GGA-PBEsol gives InAlPSb in R3m a volume of 27.1 A^3/atom.

SevenNet-l3i5 (machine-learned potential) predicts that Rh₂Co₃Ni in C2/m (+1% axial strain in the [001] direction) has a volume of 12.2 A^3/atom.

PET-MAD-S 1.6 (machine-learned potential) gives Mg₂Pt₆C in Fm-3m a volume of 14.7 A^3/atom.

r2SCAN+rVV10 predicts that alpha-MgCl₂ has a volume of 22.0 A^3/atom. Experimentally, MgCl2 (R-3m) has a volume of 21.88 Å³/atom (diffraction).

rVV10 predicts that HfZr₂S₃Se₃ in P3m1 has a volume of 24.4 A^3/atom.

HISS predicts that Mg₂Hg₂S₂SeTe in Cm has a volume of 27.1 A^3/atom.

GGA-PBEsol predicts that GeSi2N4 in Fd-3m has a volume of 8.8 A^3/atom.

r²SCAN predicts that Ba₂Ag₂Se₃ in C2/m has a volume of 28.7 A^3/atom.

PET-OMat-S (machine-learned potential) gives Al₃P₂As in I-4m2 (ε_biax = +0.5% in the (001) plane) a volume of 21.8 A^3/atom.

TM gives AuAg2 in Immm a volume of 16.9 A^3/atom.

LDA predicts that MoAg2Cu in I4/mmm has a volume of 14.6 A^3/atom.

GGA-PBEsol predicts that In2Ge in C2/m has a volume of 23.5 A^3/atom.

CAM-B3LYP gives HfZr2SiO8 in I-42m (at 20 GPa) a volume of 9.9 A^3/atom.

PET-OMat-S (machine-learned potential) predicts that Ga₆N₂P₂BiSb in P1 has a volume of 20.0 A^3/atom.

r²SCAN gives CsGeSb in P3m1 a volume of 36.3 A^3/atom.

PET-MAD-S 1.6 (machine-learned potential) gives Ba2Ca2SbTe2Cl in I4/mmm a volume of 37.8 A^3/atom.

TPSS gives Li5Ag in P-62m a volume of 17.8 A^3/atom.

LDA predicts that Cd₂HgZnSe₄ in Cm (ε_biax = -0.8% in the (001) plane) has a volume of 26.0 A^3/atom.

GGA-PBEsol predicts that BaAg2Br8 in I422 has a volume of 31.2 A^3/atom.

vdW-DF3-opt1 gives AuAlSiSe₄ in I-4 a volume of 23.6 A^3/atom.

OFR2 gives HfZrNbN3 in P63mc a volume of 11.3 A^3/atom.

PET-MAD-S 1.6 (machine-learned potential) gives zinc-blende MgSe in F-43m a volume of 26.4 A^3/atom.

PET-OMat-S (machine-learned potential) predicts that chalcopyrite MgSiP2 in I-42d has a volume of 21.2 A^3/atom. Experiment gives MgSiP2 (I-42d) a volume of 20.65 Å³/atom (diffraction).

r²SCAN gives GaGeSb in P-3m1 a volume of 27.0 A^3/atom.

PET-OMat-S (machine-learned potential) predicts that BaNiO₃ in P6₃mc has a volume of 13.6 A^3/atom. Measurements on it find a volume of 13.20 Å³/atom (diffraction).

r²SCAN predicts that In₂AlP₃ in Cm has a volume of 20.8 A^3/atom.

PET-OMat-S (machine-learned potential) predicts that Hf₂N₂Se in P6₃/mmc (ε_biax = +0.75% in the (0001) plane) has a volume of 15.2 A^3/atom.

GGA-PBEsol predicts that Li₅AgCu₄ in Cmmm (-1.5% axial strain in the [100] direction) has a volume of 13.3 A^3/atom.

vdW-DF3-opt1 predicts that TiMo₂Ga₉ in Fmmm has a volume of 14.9 A^3/atom.

LDA gives HgP2 in P63/mmc (at 8 GPa) (remark: doubtful: it relaxed to a cell whose proportions differ from the given one's by over 8%) a volume of 17.1 A^3/atom.

PET-MAD-S 1.6+D3(BJ) (machine-learned potential) predicts that In₅NP₂As₂ in R3m (P = 3 GPa) has a volume of 23.3 A^3/atom.

HSE06 predicts that Sr₂SiO₄ in Fddd has a volume of 15.1 A^3/atom.